DFT results

With DFT (LDA), we obtain for Mg2TaS3 (P-3m1) a V/N of 16.2 Å3/atom. With SevenNet-0 (machine-learned potential), we obtain for K2FeFCl4 (P4/mmm) (remark: not the ground state) a V/N of 26.6 Å3/atom. With DFT-PBEsol, we obtain for SrPb2Te3 (P-3m1) an E_form of -0.81 eV per atom. Calculations on SnSb2Te4 (R-3m) (ε = +1.5% along [1-100], all other strain components zero) with rev-vdW-DF2 yield an elastic strain energy of 1.664 meV per atom and a uniaxial normal stress (compression negative) of 1.081 GPa. With DFT-HSE06, we obtain for Ti3Pd5 (P4/mmm) (under 10 GPa pressure) a V/N of 14.5 Å3/atom. With PET-OMat-S (machine-learned potential), we obtain for chalcopyrite CdSnP2 ((100)-plane biaxial strain: +2%, cell clamped out of plane) an elastic strain energy of 7.653 meV per atom and an average in-plane stress (tensile positive) of 2.203 GPa. Calculations on Ag3PS4 (Pmn21) with DFT-HSE06 yield a calculated minimum direct energy gap of 2.252 eV. As measured, it has a band gap of 2.43 eV (powder, diffuse reflectance). With DFT-PBEsol, we obtain for A15 Ta a DOS within ~0.2 eV of EF of 0.988 states/eV per atom. With DFT-PBEsol, we obtain for MgRh6Pt (C2/m) (under 5 GPa pressure) a V/N of 13.6 Å3/atom. With DFT-PBEsol, we obtain for V3Ir3Ge2Si (P-62m) a net magnetic moment μ of 0.46 Bohr magnetons per atom. Calculations on ZnSe (P42/mnm) (+1.5% biaxial strain in the (100) plane) with DFT-HSE06 yield a calculated minimum direct energy gap of 2.342 eV, a harmonic average of the effective mass of holes over crystal directions of 0.470 m_e, an elastic strain energy of 2.878 meV per atom and an average in-plane stress (tensile positive) of 1.286 GPa. Experimentally, unstrained ZnSe (zincblende, F-43m) has a band gap of 2.7 eV (298 K) and a hole mass of 0.6 m_e. Calculations on SiCl2F3I (Cmce) (under 0.5 GPa pressure) with HSE06+D3(BJ) yield a calculated band gap of 3.48 eV.